First-principles data

Crystal, Symmetry, System, measured, Theory, Remark, Result
alpha-SnS, Pnma, -, "a = 11.19, b = 3.98, c = 4.33 Å (295 K, synchrotron powder XRD, on the paper's own axes)", r²SCAN, -, lattice constant a 11.335 Å; unit-cell edge length b 3.954 Å; unit cell dimension c 4.557 Å
huntite-type GdFe3B4O12, -, -, -, r2SCANh, -, E_f -2.49 eV per atom
AlB2-type ZrB2, -, -, "C33 = 436.1 GPa (single crystal, 300 K), C44 = 247.5 GPa (single crystal, 300 K), C66 = 255.4 GPa (single crystal, 300 K, rectangular parallelepiped resonance)", vdW-DF3-opt2, -, elastic stiffness c33 439 GPa; elastic stiffness c44 257 GPa; elastic stiffness c66 254 GPa
Cd2EuP2, #164, -, "a = 4.325, c = 7.177 Å (trigonal CaAl2Si2-type, 298 K, XRD)", revPBE, -, lattice constant a 4.396 Å; unit cell dimension c 7.186 Å
CuBaB2O5, #5, on the r2SCAN+rVV10 structure, -, HSE, on the structure from r²SCAN+rVV10, high-frequency dielectric constant 2.96
CdSb-type ZnSb, -, -, "a = 6.162 Å (orthorhombic ZnSb, single crystal, 9 K, single-crystal XRD, on the paper's own axes)", RPBE, -, lattice constant a 6.363 Å; unit-cell edge length b 7.918 Å; unit cell dimension c 8.324 Å
L12 Pt3Co, -, -, "a = 3.831 Å (Cu3Au (L1_2) type, ordered at 700 C)", revTPSS, -, lattice constant a 3.840 Å
ilmenite BiNaO3, -, -, volume = 14.31 Å³/atom (diffraction), HSE, -, V/N 14.4 A^3/atom
rhodochrosite (MnCO3), R-3c, -, "formation enthalpy = -211.1 kcal/mol, or -1.831 eV/atom (298 K, precipitated)", r2SCAN+U, -, E_f -1.85 eV per atom
AlB2-type CrB2, -, -, "formation enthalpy = -31 kcal/mol (C32, hexagonal)", HSEsol, -, E_f -0.31 eV per atom
LaB6, #221, -, formation enthalpy = -400 kJ/mol (cubic hexaboride), revPBE, -, E_f -0.56 eV per atom
wurtz-kesterite SnZnLi2Se4, -, on the r2SCAN structure, band gap = 1.87 eV (monoclinic), evGW0, -, calculated band gap 3.29 eV
cristobalite-type BPO4, -, -, -, r2SCAN+D4, -, E_f -2.51 eV per atom
rhombohedral B4C, -, -, band gap = 2.09 eV (optical measurements), AM05, -, calculated band gap 1.44 eV
B1 YS, -, -, C44 = 30 GPa, MS2, -, elastic stiffness c33 250 GPa; elastic stiffness c44 24.1 GPa; elastic stiffness c66 24.1 GPa
Bi3CsSe5, #62, -, -, "HSE06, corrected for spin-orbit coupling", -, calculated band gap 0.90 eV
GaMo4S8, F-43m, -, -, optB86b-vdW, -, net magnetization 0.08 Bohr magnetons per atom
hexagonal AlYO3, -, -, "AlYO3 (perovskite, Pnma): formation enthalpy = -1813.4 kJ/mol (298 K)", r2SCAN+D3, -, E_f -3.57 eV per atom
TiCu3LiS4, #215, -, -, BLYP, -, E_f -0.93 eV per atom
ThCr2Si2-type Pd2LaAs2, -, -, -, PBE+D3, -, lattice constant a 4.276 Å; unit cell dimension c 10.436 Å
θ-Al2Cu, #140, -, "bulk modulus = 117 GPa (powder, equation of state fit)", "PET-MAD, Reuss's bound at 300 K, on a structure that the potential relaxed and DFT didn't", -, bulk modulus B_0 106 GPa
Bi5Ti3Cs, #191, -, -, r2SCAN+rVV10, -, E_coh 3.53 eV per atom
spinel Cr2CdS4, -, -, -, PBE+U, -, E_f -0.77 eV per atom
orthorhombic LaInO3, Pnma, -, "volume = 13.97 Å³/atom (295 K, diffraction)", r2SCAN+rVV10, -, V/N 13.9 A^3/atom
gillespite I (FeBaSi4O10), -, -, -, vdW-DF-cx, -, spin magnetic moment of Fe 3.32 μ_B
anti-NiAs-type CrH, -, -, -, r2SCAN+rVV10, -, elastic stiffness c33 207 GPa; elastic stiffness c44 115 GPa; elastic stiffness c66 105 GPa
cattierite (CoS2), -, -, formation enthalpy = -134 kJ/mol (cubic), vdW-DF-cx, -, E_f -0.51 eV per atom
rock-salt RbF, #225, -, volume = 22.43 Å³/atom (diffraction), optB88-vdW, -, V/N 22.4 A^3/atom
NbSe3, #11, -, -, PBE+D3, -, bulk modulus B_0 51 GPa
In5CoCe, #123, -, -, HSE06+D3, -, E_f -0.37 eV per atom
CdSb, #61, -, "a = 6.47 Å (300 K, on the paper's own axes)", revPBE+D3, -, lattice constant a 6.423 Å; unit-cell edge length b 8.272 Å; unit cell dimension c 8.457 Å
MAX-phase GaTi2N, -, -, -, revTPSS, -, V/N 12.8 A^3/atom